Computed values

[HSE] monoclinic Cu2GeTe2S (Cc): calculated E_gap = 0.15 eV
[r²SCAN] cubic Ag2Pd6S (Fm-3m): calculated E_gap = 0.00 eV
[HSE] orthorhombic AgCs2F4 (Cmce): calculated E_gap = 2.42 eV [expt.: AgCs2F4 (phase not stated): optical gap 2.2 eV (charge-transfer absorption, optical absorption)]
[HSE] orthorhombic Zn2SrO3 (Immm): calculated E_gap = 2.98 eV
[r2SCANh] tetragonal ZnHg7Mg8Si16As32 (I-4): calculated E_gap = 1.68 eV
[HSE] monoclinic Na4O6 (Cc): calculated E_gap = 1.78 eV
[HSE] Na2ZnO2 (P21/c): calculated E_gap = 2.75 eV
[r²SCAN] orthorhombic AuPd4 (Immm): calculated E_gap = 0.00 eV
[HSE] Sr7LaBi16O48 (P-31m): calculated E_gap = 0.00 eV
[HSE] TlGaSe2 (I4/mcm): calculated E_gap = 1.03 eV [expt.: TlGaSe2 (C2/c): band gap 1.93 eV (indirect)]
[HSE] ScInTe3 (R3m): calculated E_gap = 1.22 eV
[r2SCANh] orthorhombic Hf2ThN4 (Cmcm): calculated E_gap = 0.51 eV
[HSE] orthorhombic strontium azide (Sr(N3)2) (Fddd): calculated E_gap = 4.96 eV
[r²SCAN] tetragonal CoSrN (P4_2/mmc): calculated E_gap = 0.00 eV
[HSE] triclinic potassium tetrasilicate (K2Si4O9) (P-1): calculated E_gap = 6.27 eV
[HSE] Tl2MgTe2 (Ibam): calculated E_gap = 1.80 eV
[HSE] triclinic Nb2Li8O9 (P-1): calculated E_gap = 4.94 eV
[HSE] orthorhombic SnBaO2 (Pmmn): calculated E_gap = 2.10 eV
[HSE] tetragonal Cu2AgSbTe4 (I-42m): calculated E_gap = 0.00 eV
[HSE] wurtz-kesterite SnZnLi2Se4: calculated E_gap = 2.58 eV [expt.: band gap 2.0 eV (monoclinic)]
[vdW-DF-cx] 1T-RhTe2 (P-3m1): calculated E_gap = 0.00 eV [expt.: RhTe2 (pyrite type, Pa-3): band gap 0 eV (a metal, no gap)]
[HSE] tetragonal platinum monosulfide (PtS) (P4_2/m): calculated E_gap = 1.28 eV [expt.: PtS (P42/mmc): optical gap 1.4 eV (at an unstated temperature, by diffuse reflectance)]
[HSE06+D3] rhombohedral BiYSe3 (R3m): calculated E_gap = 1.42 eV
[DD-RSH-CAM] rhombohedral CaTiB2O6 (R-3): calculated E_gap = 6.84 eV